Computed values

hcp Tc (P63/mmc), at 20 GPa by GGA-PBE → volume 14 A^3/atom [measured: Tc (P63/mmc) at ambient pressure: volume 14.30 Å³/atom (diffraction)]
Al4NiRhMo2 (R-3m, No. 166), at 12 GPa by DFT-LDA → volume 13 A^3/atom
CuAgSe (P4/nmm, No. 129), under uniaxial strain of +1.5% in the [110] direction by GGA-PBEsol → volume 17 A^3/atom [measured: unstrained CuAgSe (Pmmn): volume 17.57 Å³/atom (diffraction)]
B5P3As2 (R3m, No. 160) by GGA-PBEsol → volume 12 A^3/atom